formula; space group; case; method; remark; result; measured
AlCd2GaHf2Ti2; Pmm2, no. 25; on the lattice of Hf2Ti2In2AlGa; r²SCAN; -; calculated band gap 0.00 eV; -
CuNi; Pm-3m, no. 221; -; revTPSS; doubtful: it includes the strain energy of another functional's geometry; heat of formation 0.10 eV atom⁻¹; -
GeO4Sn; Cm, no. 8; -; optPBE-vdW; -; calculated band gap 0.81 eV; -
Co5P2Y2; P4/mmm, no. 123; -; PBEsol+SOC; -; net magnetic moment μ 0.06 Bohr magnetons per atom; -
Pd3Se6SnTe2; P1, no. 1; -; r²SCAN; -; cell volume per atom 23.1 Å³/atom; -
Nb3TiB2Sn2; P3m1; -; PET-OMAD-S (machine-learned potential); without LO-TO splitting; highest phonon wavenumber at q = 0 (without LO–TO splitting) 645 cm-1; -
SnTiO3; R-3c; -; PBEsol; -; heat of formation -2.28 eV atom⁻¹; -
CH4N2O; P-421m; at 3 GPa; r²SCAN+D3(BJ); -; calculated band gap 5.78 eV; CH4N2O (P-421m) at ambient pressure: optical gap = 6.18 eV (optical data)
TaNb3P8; P1; -; GAM; doubtful: it relaxed to a cell whose proportions differ from the given one's by over 8%; cell volume per atom 14.8 Å³/atom; -
holmium digallide; Fd-3m, no. 227; -; r²SCAN; doubtful: the cells may be in different spin or electronic states, so their differences needn't come from the stated change; heat of formation -0.60 eV atom⁻¹; -
N2OZr2; I4/mmm, no. 139; -; SCAN+rVV10; doubtful; me* 0.37 m_e; -
AgO3Se; P2_1/m, no. 11; -; PBEsol; -; "G_Hill 36.39 GPa; Hill Young's modulus EH 95.44 GPa; Poisson's ratio from the Hill-averaged bulk and shear moduli 0.311; longitudinal sound speed in the polycrystalline material 4.545 km s⁻¹; transverse acoustic velocity vT in polycrystalline form 2.379 km s⁻¹"; -
LaMg2O6Ta; C2/m, no. 12; -; PBEsol; -; heat of formation -2.92 eV atom⁻¹; -
Al4P3Bi; I-42m; -; HSE06; -; calculated direct gap Eg,dir 1.643 eV; -
Bi2Ge2Se5; -; ultrathin sheet; sX-LDA; -; calculated band gap 0.92 eV; -
Au2N4SeTe; P-1, no. 2; P-1 order with 100% unlike pairs; PET-OMat-S+D3(BJ) (machine-learned potential); doubtful: it relaxed to a cell whose proportions differ from the given one's by over 8%; cell volume per atom 25.4 Å³/atom; -